Calculations on Zn₅In₂S₈ in No. 119 with r²SCAN0 yield a calculated direct band gap of 3.635 eV. In the lab, Zn5In2S8 (P3m1) shows a band gap of 2.88 eV (powder, diffuse reflectance).

Calculations on Bi3SbSeTe5 in R3m (at 0.5 GPa) with HSE06+D3 yield a (V − V0)/V0 of -1.753 %.

Calculations on xenon (Xe) in No. 194 (external pressure of 3 GPa) with DFT-LDA yield a harmonic mean of the directional hole effective masses of 0.803 mₑ.

With HSE12, we obtain for Pb₃SnHgSe₅ in No. 160 a calculated direct band gap of 0.815 eV.

With PBEsol+DMFT, we obtain for RuCu₄Au₄ in No. 139 (constrained to the RuCu₄Ni₄ lattice) a largest local d moment surviving at long times in the paramagnet of 0.342 Bohr magnetons, a largest unscreened (instantaneous) d-shell local moment of 1.401 Bohr magnetons and a quasiparticle mass enhancement of 1.191.

With DFT (PBEsol), we obtain for Cu₂CdSiSe₄ in No. 31 a harmonic mean of the directional hole effective masses of 0.212 mₑ and a median of the optical transition energies of 3.994 eV.

Calculations on TiCuB in No. 164 (+3% (0001) biaxial strain, out-of-plane dimension fixed) with r2SCAN meta-GGA (remark: doubtful: the average over energy may be far from the value at the Fermi level itself, and can even change the other way) yield a mean density of states in a window of roughly ±0.2 eV centred on EF of 0.422 states/eV per atom.

Calculations on Ba2Sr2Se3Te in I4/mmm (at 2 GPa) with DFT (PBEsol) yield a harmonic mean of the directional hole effective masses of 0.356 mₑ.

Calculations on C₁₂H₈O₄S₄ in No. 20 (+2.4% (001) biaxial strain, out-of-plane dimension fixed) with DFT-LDA yield a calculated direct band gap of 1.476 eV.

Calculations on Au₈Zn₂Ga in No. 12 with vdW-DF3-opt2 yield a calculated energy band gap of 0.0 eV.

With mBEEF, we obtain for Ba2AlNbO6 in Fm-3m (+1% biaxial strain in the (111) plane) (remark: doubtful: the result may have an error that comes from the set-up or the analysis) a harmonic mean of the directional hole effective masses of 1.387 mₑ.

With r²SCAN+D3(BJ), we obtain for C₂H₆Br₅SeTa in No. 36 (external pressure of 1 GPa) a length of lattice vector a of 8.285 angstrom, a cell length b of 11.95 angstrom, a lattice parameter c of 11.15 angstrom, a mass per unit volume of 4.150 g/cm^3, a mean nearest-neighbour (NN) spacing of 1.695 angstrom and a d_min(C–first shell) of 1.084 angstrom.

With r²SCAN+rVV10, we obtain for cubic Laves phase CaIr₂ a calculated energy band gap of 0.0 eV. When CaIr2 (Fd-3m) is measured, the band gap is 0 eV (C15, a metal, no gap).

Calculations on Ca₂TeF₂ in No. 164 with r2SCAN meta-GGA (remark: doubtful) yield a harmonic mean of the directional hole effective masses of 0.615 mₑ.

Calculations on In₂TeSe in No. 156 with BEEF-vdW (remark: without LO-TO splitting) yield a maximum zone-center phonon frequency (no LO-TO splitting) of 196 cm-1.

With GLLB-SC, we obtain for ZnHgSSe in No. 156 a harmonic mean of the directional hole effective masses of 0.222 mₑ.

Calculations on Zr8Rh2FeNi in P4212 with r2SCAN meta-GGA yield a length of lattice vector a of 6.419 angstrom, a lattice parameter c of 11.19 angstrom, a mass per unit volume of 7.562 g/cm^3, a mean nearest-neighbour (NN) spacing of 2.742 angstrom, a d_min(Rh–first shell) of 2.732 angstrom and a maximum distance from Rh to its first-shell neighbors of 2.883 angstrom.

Calculations on Ba₂SO in No. 51 (ordered P2/m structure with 50% unlike-atom pairs) with HSE06 hybrid DFT yield a mass per unit volume of 5.157 g/cm^3 and a mean nearest-neighbour (NN) spacing of 2.872 angstrom.

With HSE06 hybrid DFT, we obtain for MoRh₆Ga in No. 123 (uniaxial [100] strain of +2.4%) a mean density of states in a window of roughly ±0.2 eV centred on EF of 0.409 states/eV per atom, a ΔE vs. the undeformed cell of 8.965 meV/atom and a σ_uniaxial (tensile > 0) of 8.428 GPa.

With HLE17, we obtain for TaNb2Mo8 in C2/m a mean density of states in a window of roughly ±0.4 eV centred on EF of 0.620 states/eV per atom.

Calculations on TiFeSi2 in Fm-3m with r2SCAN meta-GGA yield a mean density of states in a window of roughly ±0.2 eV centred on EF of 0.624 states/eV per atom, a ⟨vF⟩ of 3.776 10⁵ m/s, a spin polarization ratio near the Fermi energy of 7.17 % and a highest spin magnetic moment among all atomic sites of 1.368 Bohr magnetons.

With DFT (PBEsol), we obtain for Zn₂GaPN₄ in No. 82 a C13 of 156.3 GPa, a C33 of 276.1 GPa, a C44 of 148.2 GPa, a polycrystalline Poisson's ratio ν (Hill average) of 0.272, a longitudinal wave speed cL in a polycrystal of 7.706 km/s and a speed of sound (shear waves, polycrystal) of 4.313 km/s.

Calculations on KNbSe₂ in No. 194 with revPBE0 yield a V/N of 23 Å³ per atom. In experiments on it, the volume is 22.34 Å³/atom (diffraction).

With revPBE0, we obtain for Hg₃Zn₅S₆Te₂ in No. 156 (uniaxial [0001] strain of -0.5%) a V/N of 25 Å³ per atom.